DFT results

Within PBE0, Bi2O2Se [I4/mmm] is found to have a V/N of 18.4 Å^3/atom. When it is measured, the volume is 18.49 Å³/atom (diffraction).

Within PET-OMAD-S (machine-learned potential), Ga2PAs [P21/m] is found to have a Debye temperature from elastic constants of 330.8 K.

Al1 As1 S1 Zn1 [R3m, no. 160] was studied in MGGAC, where its me* equals 0.24 m_e.

Within PET-OMAD-S (machine-learned potential), Al2 As3 B5 P4 [R3m, no. 160] is found to have a V/N of 14.6 Å^3/atom.

Ag1 In1 Se2 [Pmn21, no. 31] was studied in PBEsol, where its N(E) within ~0.4 eV of EF equals 0.101 states/eV per atom, its shear modulus (VRH average) equals 12.53 GPa, its Young's modulus E in the Hill approximation equals 34.72 GPa, its highest Γ-point phonon frequency of the simulation cell equals 231.2 cm-1, its isotropic Poisson ratio (VRH) equals 0.386 and its longitudinal sound velocity vl (polycrystalline) equals 3.423 km/s. Experiment gives Ag1 In1 Se2 (I-42d) a longitudinal speed of sound of 3.3 km/s (by ultrasonic resonance interference, on a polycrystal).

Mo1 S6 V2 [R-3, no. 148] was studied in rVV10, where its V/N equals 17.8 Å^3/atom.

Co1 Nb10 Rh1 [C2/m, no. 12] (biaxially strained by +3% in the (100) plane) was studied in PBEsol, where its N(E) within ~0.4 eV of EF equals 0.989 states/eV per atom, its total energy per atom referenced to zero strain equals 24.02 meV/atom and its average in-plane stress (tensile positive) equals 7.446 GPa.

Within PBEsol, Au1 F1 Rb2 [R-3m, no. 166] is found to have a lowest zone-centre optic mode frequency (negative when imaginary) of 55.55 cm-1, an orientationally averaged electronic relative permittivity εr,∞ of 3.626, a mean long-wavelength refractive index of 1.904 and a refractive index difference ne − no of -0.249.